Calculated properties

| formula | space group | case | theory | result | measured |
|---|---|---|---|---|---|
| In₃Cu₃AuAg₂Y₃ | Imm2 | - | DFT-PBEsol | formation energy -0.4 eV/atom | - |
| magnesium carbodiimide | R3̄m | under biaxial strain of +1.5% in the (0001) plane | hybrid DFT (HSE06) | unit cell dimension a 3.319 Å; c 14.04 Å; mass density 2.393 g/cm³; mean NN distance 1.472 Å; shortest N nearest-neighbour distance 1.223 Å; maximum first-shell N–neighbour separation r_max 1.223 Å | unstrained MgCN2 (R-3m): a = 3.273, c = 14.128 Å (powder X-ray diffraction) |